Computed values

formula  space group  system  theory  result  experimental value
polycrystalline Cu containing 0.24% In (grain size 40 nm, Σ5(310) boundaries)  -  -  PBE segregation energy in McLean's isotherm  solute retained in the grain interiors 0.000 at%  -
Sn₂AuPd  P-3m1  -  DFT-r2SCAN  mass per unit volume 10.52 g/cc; E_compound − E_competing phases -9 meV per atom; atomisation energy per atom 3.81 eV per atom; total density of states (TDOS) at EF 0.33 per eV per atom  -
RhGe  P6/mmm  spin-unpolarized  DFT-r2SCAN  enthalpy of formation -0.4 eV per atom  RhGe (Pnma): formation enthalpy -113.8 kJ/mol (direct synthesis calorimetry)
AgPtBa₂  P-3m1  -  DFT-r2SCAN  mass per unit volume 6.53 g/cc; E_compound − E_competing phases 29 meV per atom; atomisation energy per atom 3.73 eV per atom; total density of states (TDOS) at EF 0.40 per eV per atom  -
AlBa₃N₃  P6₃/m  start: r²SCAN  GW (G0W0@r2SCAN)  computed bandgap energy 1.0 eV  -
LaCo2Ge2  I4/mmm  -  DFT-r2SCAN  computed bandgap energy 0.0 eV  -
vacant triply coordinated oxygen site next to one Sn and one Sr atom in HfO₂ with Δμ(O) set to −3 eV  -  -  DFT-HSE06  E_opt of the first trapped electron 3.58 eV; binding energy E_bind 2.71 eV  -
CaBa₂B₆O₁₂  R-3  -  DFT-HSE06  computed minimum direct band gap 7.33 eV  -